Formula; Symmetry; Case; Theory; Remark; Result; experiment
GaNbO4 (gallium niobate); C2/m; -; r²SCAN, at 300 K with vibrations; -; r2SCAN volume at 300 K including vibrational effects 12.54 A^3/atom; GaNbO4 (C2): volume = 12.59 Å³/atom (diffraction)
Mg2Ga2Te5; P-3m1; -; r²SCAN+rVV10; -; "shear modulus μ 18 GPa; Young modulus 46 GPa"; -
NdCo2In intermetallic; Pmma; -; DFT (r2SCAN); "4f moments left out; the magnetic order is undecided"; net magnetic moment μ 0.92 μB per atom; -
strontium manganese fluoride SrMn2F6; P-31m; (10-11) slab; r²SCAN+U; -; ionization potential (IP) 5.71 eV; -